DFT results

Zn2CdO3 in Cmc2_1 by CAM-B3LYP -> calculated electronic band gap 5.04 eV
MoTa2N3 in P-6m2, (11-20) surface plane, slab thickness = 4.4 Å by HISS -> calculated electronic band gap 0.00 eV
Cd4MgS3Se2 in R3m, (11-20) surface plane, slab thickness = 6.3 Å by HSE06 -> calculated electronic band gap 2.72 eV
CdSn5O6 in Pm by rev-vdW-DF2 -> calculated electronic band gap 0.00 eV
Ni2CoV2Si4 in P3m1 by HSE06 -> calculated electronic band gap 0.00 eV
GeTe in R-3m by SCAN+rVV10 -> calculated electronic band gap 0.00 eV; vs expt.: GeTe (amorphous): optical gap 0.7 eV (298 K, Tauc gap)
BSi2P in I-42d, (110) surface plane, slab thickness = 15.8 Å by HSE06 -> calculated electronic band gap 0.16 eV
Ag2Ti in P6/mmm, (10-11) surface plane, slab thickness = 11.1 Å by HSE06 -> calculated electronic band gap 0.00 eV
AlIrMo, thin (001)-oriented layer, thickness ≈ 11 Å, indexed as {10-10} in the underlying hexagonal cell, Cu substituted for the outermost Al by HSE06 -> calculated electronic band gap 0.00 eV
GeSb2Te4 in R3m, freestanding sheet, N = 2 layers by HSE06 (remark: doubtful: the gap is so narrow that the bands may be crossed or inverted) -> calculated electronic band gap 0.07 eV
SrBa3 in P-6m2, (11-20) surface plane, slab thickness = 6.4 Å by PBEsol -> calculated electronic band gap 0.00 eV
InPd2Ce2 in P4/mbm by r2SCAN -> calculated electronic band gap 0.00 eV
Ti5AlPb2 in I4/mcm, (101) surface, 11.6 Å film by HISS -> calculated electronic band gap 0.00 eV
MoVSi in P-62m, (10-10) surface plane, slab thickness = 23.0 Å by BEEF-vdW -> calculated electronic band gap 0.00 eV
CuPt2 in Cmcm, (100) surface plane, slab thickness = 7.5 Å by LDA -> calculated electronic band gap 0.00 eV
Bi2PtRbCs in Cmcm by HSE06 -> calculated electronic band gap 0.95 eV
InMg2Ba6 in Fmmm by vdW-DF -> calculated electronic band gap 0.00 eV
Cd2P3I in C2/c, (010) surface, 4.6 Å film by HSEsol -> calculated electronic band gap 0.90 eV; vs expt.: bulk Cd2P3I (C2/c): band gap 1.74 eV (powder)
TaNb3C3 in Cmcm by PBEsol+DMFT -> calculated electronic band gap 0.00 eV
Ga5ZnAg6 in C2/m, (010) surface plane, slab thickness = 4.4 Å by HSE06 -> calculated electronic band gap 0.00 eV
Cu2SiS3 in Cmc2_1 by EV93 -> calculated electronic band gap 1.53 eV; vs expt.: Cu2SiS3 (phase not stated): band gap 2.56 eV
Mg2Ge2PAs3 in C2 by r2SCAN0 -> calculated electronic band gap 2.67 eV
Au2AgCuIn in R3m, (11-20) surface, 4.5 Å film by HSE06 -> calculated electronic band gap 0.00 eV
Sc3Cu2Al in P4/mmm, (101) surface, 12.3 Å film by HSE06 -> calculated electronic band gap 0.00 eV